First-principles data

compound	symmetry	case	functional	result	observed
VTiO4	Cmmm	under biaxial strain of -1.6% in the (100) plane	PBEsol	net magnetization 0.17 μB per atom	-
GaTh	Pm-3m	-	rVV10+SOC	volume 26.0 Å3/atom	GaTh (Pnma): volume 25.58 Å³/atom (diffraction)